Simulation summary

Bi₂Se₂Te (R3m), +1% equibiaxial strain in (0001) | HSE06+D3 | V/N: 31 Å3/atom; vs expt.: unstrained Bi2Se2Te (R-3m): volume = 29.43 Å³/atom (diffraction)
C₃Hf₄In (P6₃/mmc) | PET-OMAD-S (machine-learned potential) | formation energy: -0.9 eV/atom
AsKSn (P6₃mc), +2% equibiaxial strain in (101̄0) | WC | conduction-band effective mass: 0.10 m_e
C₂N₂Te₃ (Pnma), P = 1 GPa | r²SCAN+rVV10 | conduction-band effective mass: 0.58 m_e
Ta₃Zn (Pm3̄n) | PBEsol | K0: 193 GPa
FeGe2 (I4/mcm) | r²SCAN-L | calculated electronic band gap: 0.0 eV; vs expt.: band gap = 0 eV (metallic, no gap)
CuNaSe (Cmme), +2% equibiaxial strain in (001) | TM | median energy of optical transitions: 4.512 eV | total energy per atom referenced to zero strain: 3.506 meV per atom | mean in-plane stress (negative in compression): 0.688 GPa
Al₄PtRu₂ (R3̄m) | LAK | density of electronic states g(E) within roughly 0.2 eV on either side of the Fermi level: 0.424 states/eV per atom
Cr₃PSi (Cmcm) | SevenNet-0 (machine-learned potential) | V/N: 13 Å3/atom
carbon dioxide-III | r²SCAN+D3(BJ)-ATM | V/N: 14 Å3/atom; vs expt.: CO2 (Pa-3): volume = 14.82 Å³/atom (150 K, diffraction)
MoRe₂Te₆ (C2/m), with the lattice vectors of Ta₂MoTe₆ | LDA | density of electronic states g(E) within roughly 0.2 eV on either side of the Fermi level: 0.875 states/eV per atom
Ba₂O₅Pd₃ (Cmmm), P = 15 GPa | r2SCAN | a: 4.021 Å | lattice parameter b: 20.30 Å | ρ: 7.984 g cm⁻³ | average nearest-neighbor distance ⟨dNN⟩: 2.122 Å
Y5Ga3 (P63/mcm) | r²SCAN+rVV10 | density of electronic states g(E) within roughly 0.4 eV on either side of the Fermi level: 1.040 states/eV per atom
HgS₇Zn₆ (R3m) | WC (remark: doubtful: it includes the strain energy of another functional's geometry) | formation energy: -0.7 eV/atom
KVS2O8 (C2/m) | PET-OMat-S (machine-learned potential) | Hill-averaged shear modulus GH: 20.03 GPa | Young's modulus E in the Hill approximation: 49.94 GPa | Poisson's ratio from the Hill-averaged bulk and shear moduli: 0.247 | longitudinal wave velocity of the polycrystalline aggregate: 4.737 km s⁻¹ | polycrystalline shear wave velocity: 2.747 km s⁻¹ | Debye temperature ΘD from the average sound velocity: 370.4 K
Co₂NiPd (P2₁/m) | EAM (force field) | K0: 165 GPa
RuCo3NiAg3 (P1), P1 order with 43% unlike pairs | HSE06 (remark: doubtful: it includes the strain energy of another functional's geometry) | formation energy: 0.3 eV/atom
BC₂Sc₂W₂ (P1), +1.6% equibiaxial strain in (001) | r2SCAN | density of electronic states g(E) within roughly 0.4 eV on either side of the Fermi level: 0.412 states/eV per atom | total energy per atom referenced to zero strain: 8.364 meV per atom | mean in-plane stress (negative in compression): 6.101 GPa
xenon (P6₃/mmc), P = 4 GPa | PET-OMAD-S+D3(BJ) (machine-learned potential) | V/N: 38 Å3/atom
Mg₆S₇Se₂TeZn₄ (Pm) | PBEsol | hole effective mass (harmonic mean over directions): 0.513 m_e
Fr₂LiNaSe₂ (P4̄m2), uniaxially strained by +3% along [100], zero transverse strain | PBEsol | calculated electronic band gap: 1.7 eV
CuMn2NbO6 (R3) | HSE12 | K0: 129 GPa
GeRu (P6/mmm) | r2SCAN | density of electronic states g(E) within roughly 0.2 eV on either side of the Fermi level: 1.167 states/eV per atom | Hill-averaged shear modulus GH: 43.50 GPa | Young's modulus E in the Hill approximation: 121.0 GPa | C11: 236.4 GPa | C12: 211.2 GPa | C13: 112.9 GPa
HgCd3S3Te (P3m1) | PBEsol | formation energy: -0.4 eV/atom
PdSSn (Pca2₁) | PBEsol | Hill-averaged shear modulus GH: 49.74 GPa | Young's modulus E in the Hill approximation: 130.1 GPa | Poisson's ratio from the Hill-averaged bulk and shear moduli: 0.307 | longitudinal wave velocity of the polycrystalline aggregate: 4.888 km s⁻¹ | polycrystalline shear wave velocity: 2.577 km s⁻¹ | Debye temperature ΘD from the average sound velocity: 321.4 K
Ba₂HfOS₃ (Immm), -0.5% equibiaxial strain in (001) | HSE06 | V/N: 24 Å3/atom
HfCoGe (Pnma), +4.5% biaxial strain in the (010) plane | v2-sregTM | density of electronic states g(E) within roughly 0.4 eV on either side of the Fermi level: 0.730 states/eV per atom
Ag₇Cu (Fm3̄m) | WC | density of electronic states g(E) within roughly 0.2 eV on either side of the Fermi level: 0.293 states/eV per atom
MoS₄Sr (I4₁/amd) | HSE06 | calculated minimum direct energy gap: 1.886 eV | hole effective mass (harmonic mean over directions): 1.910 m_e
molybdenum monocarbide (P6₃/mmc) | PBEsol | V/N: 10 Å3/atom
Au₉CrSc₂ (P4/mmm) | PET-OMat-S (machine-learned potential) | min. optical phonon freq. at Γ (imag. as negative): 32.07 cm-1
BaO₆RhSc (P3̄1c), biaxially strained by -3% in the (0001) plane, cell otherwise fixed | r2SCAN | density of electronic states g(E) within roughly 0.4 eV on either side of the Fermi level: 0.552 states/eV per atom | maximum local spin moment: 1.024 μ_B | mean in-plane stress (negative in compression): -7.959 GPa